RbAgO₂ (Cmcm) by PBEsol, with the gap widened to HSE06's => electronic dielectric constant with a scissor shift to the HSE06 band gap 3.3, static relative permittivity εr with the bandgap opened to match HSE06 6.2
La2Pd2O7 (Fd-3m) by r²SCAN => mean atomic volume 13.2 Å³ per atom
Ga₂Ti₂O₇ (P1̄) by r2SCAN+U => density 4.55 g cm⁻³
Hf2CuGe2 (P4/mbm) by r²SCAN => frequency increase Δω of the highest Raman mode on a linear contraction of 1% 13.1 cm⁻¹
Zr₄NbC₅ (C2/m) by r²SCAN => net spin moment 0.00 μB per atom
chromium sulfide bromide (F4̄3m) by HSE => calculated energy band gap 2.31 eV; vs expt.: CrSBr (Pmmn): optical gap = 1.34 eV (295 K, exciton resonance from polarised reflectance)
MoB3 (R-3m), (10-14) surface by r²SCAN => surface energy σ 3.20 J/m²
Sc₂SiSe (I4₁/amd), temperature: 300 by r²SCAN => four-phonon scattering fraction for heat-carrying modes at 300 K from the Boltzmann transport equation with r2SCAN 9.4 %, κ-weighted median phonon MFP (r2SCAN, BTE, 300 K) 34.5 nm